HSEsol predicts that a 2D form of cobalt dichloride (CoCl2) has a largest atomic spin magnetic moment of 2.670 μ_B.

SCAN gives MgFe2O4 (I41/amd) a largest atomic spin magnetic moment of 4.103 μ_B. As measured, MgFe2O4 (spinel, Fd-3m) has an ordered moment of 2.48 μB (for Fe, Fe3+ on octahedral B site, 14 mol% Mg on A sites, neutron diffraction).

DFT (PBE) predicts that a sheet of VS2 (+3% biaxial strain in its plane) has a largest atomic spin magnetic moment of 0.944 μ_B, a strain-induced change in total energy of 19.55 meV per atom and a mean in-plane stress (σxx + σyy)/2 (negative in compression) of 3.505 N/m.

hybrid DFT (HSE06) predicts that PbAl2TiO6 (P-3m1) has a largest atomic spin magnetic moment of 0.227 μ_B.

PBE+U predicts that V3As2O8 (P-1) has a largest atomic spin magnetic moment of 2.670 μ_B.

DFT (r2SCAN) gives CsCoNiF6 (Imma) a largest atomic spin magnetic moment of 3.200 μ_B.

DFT (r2SCAN) gives SrCaFeTaO6 (F-43m) a largest atomic spin magnetic moment of 4.142 μ_B.

hybrid DFT (HSE06) predicts that HfMo2TiO8 (P2/m) (+1% [001] uniaxial strain) has a largest atomic spin magnetic moment of 1.073 μ_B.

DFT (r2SCAN) predicts that manganese(II) telluride (MnTe) (P63/mmc) (under biaxial strain of +2% in the (0001) plane, other dimensions fixed) has a largest atomic spin magnetic moment of 4.164 μ_B. Experiment gives MnTe (P63/mmc) an ordered moment of 4.62 μB (for Mn, at 2 K, by neutron diffraction, on a single crystal).

PBE+U gives PtB2CrO6 (R-3) a largest atomic spin magnetic moment of 3.050 μ_B.

DFT (r2SCAN) predicts that Na6Ni5Ag2O10 (Cm) has a largest atomic spin magnetic moment of 1.570 μ_B.

PW91 predicts that LiNbO3-type TiFeO3 has a largest atomic spin magnetic moment of 3.612 μ_B. As measured, TiFeO3 (ilmenite, R-3) has an ordered moment of 4 μB (for Fe).

HSEsol gives Ca4Al2Mn2O11 (P4/mmm) (remark: not the ground state) a largest atomic spin magnetic moment of 2.472 μ_B.

PBE+U gives VIrO4 (I41md) a largest atomic spin magnetic moment of 1.290 μ_B.

DFT (PBE) predicts that CoBC12P (Ima2) has a largest atomic spin magnetic moment of 0.610 μ_B.

DFT (r2SCAN) predicts that chromium orthoniobate (CrNbO4) (I-4m2) (ε_biax = +2% in the (001) plane) has a largest atomic spin magnetic moment of 2.860 μ_B, a strain-induced change in total energy of 11.64 meV per atom and a direction-averaged in-plane stress σip (positive for tension) of 7.907 GPa.